DFT results

Experiment gives Fe2O3 (R-3c) an electronic permittivity of 6.7 (single crystal, along c, infrared reflectivity).
Q: What does r2SCAN+U with independent particles and HSE06's gap give for Rh2O3(II)-type diiron trioxide (gap: HSE06, wavelength: 193, thickness: 500)?
A: The spread of the absorption onset energy E_onset between polarisations is 0.11 eV, the optical absorption coefficient α at 193 nm is 107.50 per μm, the theoretical maximum solar cell efficiency for a film 500 nm thick is 2.8 %, the IPA optical dielectric constant is 5.86 and the Abbe number is 10.3.